First-principles data

SnCsSb (No. 12), neutral point defect Vac(Sn), 36-atom host supercell
functional: LDA
average DOS within approximately ±0.4 eV of the Fermi level: 0.318 states/eV per atom

delafossite AlAgO2 (No. 166), point defect Nb(Al), 1 out of 13
functional: B1WC
calculated largest Eg near the Fermi energy: 1.773 eV
calculated E_LUMO − E_HOMO: 0.469 eV
observed: undoped AlAgO2 (3-layer polytype, R-3m): band gap 3.2 eV (powder, diffuse reflectance)